Simulation summary

Ti2NbCN2 (P-3m1), (10-10) facet, 7.9 Å slab / DFT-PBE / density of states within about 0.2 eV of the Fermi energy: 0.391 states/eV per atom
LiLaVO4 (P4/nmm) / DFT-PBE / average volume per atom: 12.0 Å^3/atom
ordered Hg0.75Zn0.25Se0.25S0.25Te0.5 (Cm) / DFT-PBEsol / average distance d_avg from Se to the 4 nearest atoms: 2.649 Å / average distance d_avg from S to the 4 nearest atoms: 2.505 Å
15R-zinc monosulfide (R3m) / DFT-PBE / theoretical largest E_g near the Fermi energy: 2.254 eV / theoretical HOMO-LUMO gap: 2.254 eV; vs experimental value: ZnS (zincblende, F-43m): band gap = 3.68 eV (300 K)
D019 WIr3 (P63/mmc), (0001) facet, 4.4 Å slab / DFT-r2SCAN / average nearest-neighbour interatomic distance: 2.562 Å / vertical distance between the film's topmost and bottommost nuclei: 2.107 Å / shortest interatomic distance: 2.562 Å
PdNiGe2 (P21/m), (010) facet, 3.5 Å slab / DFT-PBEsol / average nearest-neighbour interatomic distance: 2.399 Å / vertical distance between the film's topmost and bottommost nuclei: 2.675 Å / shortest interatomic distance: 2.361 Å
ordered HgS0.5Te0.5 (R3m), (11-20) facet, 6.6 Å slab / DFT-PBEsol / IP: 5.21 eV
YGa2, (11-20)-oriented slab, ca. 8 Å thick / optB88-vdW (remark: doubtful) / density of states within about 0.2 eV of the Fermi energy: 0.749 states/eV per atom
FeCoNi2 (Pmmm), (110) facet, 4.0 Å slab / DFT (LDA) / magnetic moment: 1.40 μB per atom
TaPtSe4 (P-3m1), substitutional indium impurity at the platinum site (InPt), 1 out of 4 / PET-OMat-S (machine-learned potential) (remark: doubtful: it includes the strain energy of another functional's geometry) / ΔE_sub: 0.56 eV
InTe (I4/mcm), (101) surface, 8.1 Å film / DFT (LDA) / EA: 4.31 eV
In (Im-3m), (111) surface, 4.3 Å film / DFT-PBE / theoretical energy gap: 0.00 eV; vs experimental value: bulk In (I4/mmm): band gap = 0 eV (a metal, no gap)
ordered V2Mo0.5W0.5O8 (C2) / DFT-r2SCAN / average volume per atom: 12.9 Å^3/atom
HfW2NbO8 (P2/m), neutral vacancy on the oxygen sublattice (VO) (next to 2 Nb and 1 W), 24-atom cell, chemical potentials of the pure elements / WC (remark: doubtful: it includes the strain energy of another functional's geometry) / formation energy: 5.92 eV
SnBiSbS4, isolated sheet / DFT (LDA) (remark: doubtful) / EA: 5.42 eV
Se2SiO6 (P21/c), (010) facet, 6.5 Å slab / DFT (LDA) / theoretical direct band gap: 2.497 eV
ordered Mg0.25Cd0.25Zn0.5O (P3m1) / DFT-HSE06 / theoretical largest E_g near the Fermi energy: 1.995 eV / theoretical HOMO-LUMO gap: 1.995 eV
TaZrSe4 (C2/c) / SevenNet-0 (machine-learned potential) (remark: doubtful: it includes the strain energy of another functional's geometry) / ΔE_f: -1.03 eV per atom
ordered Ga0.25Al0.75P0.25As0.75 (R3m), substitutional zinc impurity at the gallium site (ZnGa), 1 out of 4 / DFT-PBE / ΔE_sub: 0.91 eV
Cu3Ga (P63/mmc), (0001) surface, 6.4 Å film / DFT-r2SCAN (remark: doubtful: it includes the strain energy of another functional's geometry) / specific surface energy: 1.34 J/m2
WRu (R-3m), (11-20) surface, 6.9 Å film / DFT-PBE (remark: doubtful: it includes the strain energy of another functional's geometry) / specific surface energy: 2.76 J/m2
NaZnAs (P4/nmm), neutral vacancy on the arsenic sublattice (VAs), 24-site supercell / DFT-r2SCAN / average outward displacement of the defect's nearest neighbors: -0.163 Å / displacement d_max of the most displaced host atom: 0.168 Å
KMgAs (P63mc), (11-20) surface, 4.5 Å film / HSE06@PBE / EA: 1.83 eV
PdCu7 (Pmmm), substitutional cadmium impurity at the copper site (CdCu) (site 4 of 4), doped with 14.3% cadmium / DFT (LDA) / density of states within about 0.4 eV of the Fermi energy: 0.303 states/eV per atom
ordered GeS0.5Te0.5 (R3m), (11-20) facet, 4.0 Å slab / HSE06@PBE / IP: 5.18 eV
SrIn2Al2 (Imm2), (100) facet, 7.1 Å slab / DFT-PBE / density of states within about 0.2 eV of the Fermi energy: 0.605 states/eV per atom
Na2CdSnSe4 (C2/m), (010) facet, 6.0 Å slab / PET-OMat-S (machine-learned potential) / specific surface energy: 0.33 J/m2
rock-salt titanium(IV) carbide, (001) facet, 12.9 Å slab / DFT (LDA) (remark: doubtful: it includes the strain energy of another functional's geometry) / specific surface energy: 2.07 J/m2; vs experimental value: TiC (Fm-3m): mean surface energy = 1.19 J/m² (polycrystal)
zuktamrurite (iron diphosphide), (010) facet, 11.2 Å slab / LAK (remark: doubtful: it includes the strain energy of another functional's geometry) / specific surface energy: 1.51 J/m2
copper indium ditelluride (CuInTe2) (P-4m2), isolated sheet, thickness of 5 layers / optB88-vdW+U / EA: 4.54 eV
SnSi5GeC5 (Cm) / PET-OMat-S (machine-learned potential) / ΔE_f: 0.19 eV per atom
Ni2GaSb (Pmn21), (100) facet, 3.7 Å slab / DFT-PBEsol / WF: 4.51 eV